Computed values

AgAlSi (P4/nmm) was studied in PET-OMAD-S (machine-learned potential), where its second-order elastic constant C11 equals 115.0 GPa, its second-order elastic constant C12 equals 69.28 GPa, its second-order elastic constant C13 equals 65.96 GPa, its second-order elastic constant C33 equals 144.3 GPa and its second-order elastic constant C44 equals -9.68 GPa.
In experiments on PbS (Fm-3m), the shear modulus is 33 GPa (cubic, 293 K, polycrystal average from single-crystal data), the Young's modulus is 71.5 GPa (galena), the C11 is 127 GPa (rock salt, 300 K), the C12 is 28.9 GPa (galena, 298 K), the C44 is 23 GPa (300 K) and the Poisson's ratio is 0.27 (cubic, polycrystal, 293 K). galena (lead(II) sulfide) (Fm-3m) was studied in LDA, where its polycrystalline shear modulus in the Voigt-Reuss-Hill approximation equals 34.90 GPa, its VRH-averaged elastic modulus E equals 88.85 GPa, its second-order elastic constant C11 equals 163.6 GPa, its second-order elastic constant C12 equals 15.97 GPa, its second-order elastic constant C44 equals 20.03 GPa and its νH equals 0.273.
Experimentally, unstrained BN (hexagonal, AA' stacking, P63/mmc) has a highest zone-centre phonon of 1366 cm⁻¹ (Raman spectroscopy). Within PET-OMat-S (machine-learned potential), wurtzite boron nitride ((10-10) plane strained biaxially by -1%) (remark: without LO-TO splitting) is found to have an ω_max(Γ) of 1125 cm⁻¹.
Experimentally, BaF2 (fluorite, Fm-3m) at ambient pressure has a band gap of 10.59 eV (low temperature). frankdicksonite (barium fluoride) (4 GPa) was studied in PBE, where its calculated energy gap equals 7.19 eV.
GaBAs2 (P-4m2) ((001) plane strained biaxially by +2%) was studied in PBE, where its strain energy Es equals 7.395 meV atom⁻¹ and its mean in-plane stress (negative in compression) equals 3.134 GPa.
Within PBE, LaAuGe (P63mc) (+1.5% biaxial strain in the (0001) plane, other dimensions held) (remark: doubtful) is found to have an electronic DOS in a window of about ±0.2 eV centered on the Fermi energy of 0.117 states/eV per atom.
Within PBEsol, Be4Te3Se (P-43m) is found to have a polycrystalline shear modulus in the Voigt-Reuss-Hill approximation of 43.17 GPa, a VRH-averaged elastic modulus E of 105.8 GPa, a highest phonon frequency at q = 0 for the cell used in the calculation of 561.8 cm⁻¹, an energy relative to the composition-weighted average of BeTe and BeSe in their F-43m forms of 26.03 meV atom⁻¹, a νH of 0.225 and an isotropic aggregate VP of 4.942 km s⁻¹.
Within PBE+rVV10L, TaWMoP3 (P-6) is found to have a V/N of 14.9 Å³/atom.
Within r²SCAN, Ti3Sb (P63/mmc) is found to have an electronic DOS in a window of about ±0.2 eV centered on the Fermi energy of 1.321 states/eV per atom.
Within revPBE, Ir3Pd (Pm-3m) is found to have a V/N of 14.8 Å³/atom.
Measurements on Ti2CGe (P63/mmc) find a resistivity of 30 μΩ cm (211 MAX phase, 300 K). Within PBEsol, Ti2CGe MAX phase is found to have a resistivity ρ at 300 K of 16.1 μΩ-cm.
Measurements on InN (P63mc) find a volume of 15.39 Å³/atom (diffraction). Within PBEsol+D3(BJ), wurtzite indium(III) nitride is found to have a V/N of 15.5 Å³/atom.